SnGe3Te4 (Pm, monoclinic), Cu_Ge (site 2 of 3), 1 in 12 / vdW-DF2 / calculated maximum gap around the Fermi energy: 0.403 eV / calculated E_LUMO − E_HOMO: 0.000 eV
CdHgZn2Te4 (Pm, monoclinic), I_Te (next to 2 Cd, 1 Hg and 1 Zn), 1 in 16 / HSE / calculated maximum gap around the Fermi energy: 1.147 eV / calculated E_LUMO − E_HOMO: 0.000 eV
tetragonal PbTiO3 (P4mm, tetragonal), Ce_Ti, 12.5% Ce / r²SCAN+SOC / calculated maximum gap around the Fermi energy: 1.447 eV / calculated E_LUMO − E_HOMO: 1.447 eV
MgLaNO (Pca2_1, orthorhombic), neutral V_O, 32-atom cell / r²SCAN+D4 / calculated maximum gap around the Fermi energy: 0.680 eV / calculated E_LUMO − E_HOMO: 0.680 eV
Li2VGeO5 (P4/nmm, tetragonal), Bi_Ge, 1 in 4 / GGA-PBEsol / calculated maximum gap around the Fermi energy: 1.810 eV / calculated E_LUMO − E_HOMO: 0.000 eV
SnGeSe4, Bi substituting for Sn in a sheet, 1 in 4 / HSE / calculated maximum gap around the Fermi energy: 0.742 eV / calculated E_LUMO − E_HOMO: 0.000 eV
Hg3Zn4Te7 (P1), Cd substituting for Hg (site 1 of 3), 1 in 6 / HSE / calculated maximum gap around the Fermi energy: 1.139 eV / calculated E_LUMO − E_HOMO: 1.139 eV
VMn2Se3 (Pm, monoclinic), neutral Mn_i, 24-atom cell / HISS / calculated maximum gap around the Fermi energy: 0.617 eV / calculated E_LUMO − E_HOMO: 0.617 eV / largest atomic spin magnetic moment: 4.484 μB
NiCr2TiO6 (R3), neutral Ti-on-Cr antisite (site 1 of 2), 40-atom cell / DD-r²SCANH / calculated maximum gap around the Fermi energy: 2.304 eV / calculated E_LUMO − E_HOMO: 0.000 eV / total spin moment per cell: 14 μB / largest atomic spin magnetic moment: 2.962 μB
ZrSn3S8 (P3m1, trigonal) / HSE06+D3(BJ) / calculated maximum gap around the Fermi energy: 1.897 eV / calculated E_LUMO − E_HOMO: 1.897 eV
Fr2MnCl4 (I4/mmm, tetragonal), Se_Cl (next to 2 Mn), 1 in 16 / HSE / calculated maximum gap around the Fermi energy: 3.426 eV / calculated E_LUMO − E_HOMO: 0.963 eV / total spin moment per cell: 1 μB / largest atomic spin magnetic moment: 4.553 μB
NaAlPb2O6 (R3, rhombohedral), neutral Al_Pb (site 2 of 2), 40-atom cell / PBEsol+D3(BJ) / calculated maximum gap around the Fermi energy: 0.399 eV / calculated E_LUMO − E_HOMO: 0.000 eV
Ga3AlP2As2 (Pm) / HISS / calculated maximum gap around the Fermi energy: 2.369 eV / calculated E_LUMO − E_HOMO: 2.369 eV
AgCl (P4_2/mnm, tetragonal) / HSE / calculated maximum gap around the Fermi energy: 2.739 eV / calculated E_LUMO − E_HOMO: 2.739 eV [measured: AgCl (Fm-3m): band gap = 3.3 eV (approximate)]
MgHgZnS3 (P3m1, trigonal) / HSE / calculated maximum gap around the Fermi energy: 1.915 eV / calculated E_LUMO − E_HOMO: 1.915 eV
Ba2TbSbO6 (Fm-3m, cubic) / GGA-PBEsol / calculated maximum gap around the Fermi energy: 2.861 eV / calculated E_LUMO − E_HOMO: 0.289 eV
SrTa4O11 (P6_322, hexagonal), Sb_Ta (site 1 of 2), 1 in 8 / HSE / calculated maximum gap around the Fermi energy: 5.149 eV / calculated E_LUMO − E_HOMO: 5.149 eV
GdAlO3 perovskite (Pnma, orthorhombic), Ni_Al, 1 in 8 / DD-PBE0 (remark: doubtful) / calculated maximum gap around the Fermi energy: 2.897 eV [measured: undoped GdAlO3 (Pnma): optical gap = 7.08 eV (host exciton energy)]
Pb7S3Se3Te (Cm, monoclinic), Sn_Pb (site 2 of 7), 1 in 21 / HSE / calculated maximum gap around the Fermi energy: 0.747 eV / calculated E_LUMO − E_HOMO: 0.747 eV
Ba3TiSn2O9 (P-3m1, trigonal), La_Ba (site 1 of 2), 1 in 6 / HSE / calculated maximum gap around the Fermi energy: 4.047 eV / calculated E_LUMO − E_HOMO: 0.000 eV
Sr2CdTeO6 (C2/m), neutral Li interstitial, 30-atom cell / HSE / calculated maximum gap around the Fermi energy: 3.078 eV / calculated E_LUMO − E_HOMO: 0.000 eV [measured: undoped Sr2CdTeO6 (P21/c): band gap = 3.8 eV (powder, diffuse reflectance)]
Ba2NbIrO6 (Fm-3m, cubic), La_Ba, 1 in 6 / vdW-DF-cx / calculated maximum gap around the Fermi energy: 0.998 eV / calculated E_LUMO − E_HOMO: 0.000 eV
Pb2AuI7 (P-1) / PBE0 (remark: doubtful) / calculated maximum gap around the Fermi energy: 2.358 eV
GaAl2N3 (C2/m) / HSE / calculated maximum gap around the Fermi energy: 4.314 eV / calculated E_LUMO − E_HOMO: 4.314 eV [measured: GaAl2N3 (alloy, P63mc): band gap = 4.87 eV (film, optical transmittance and reflectance)]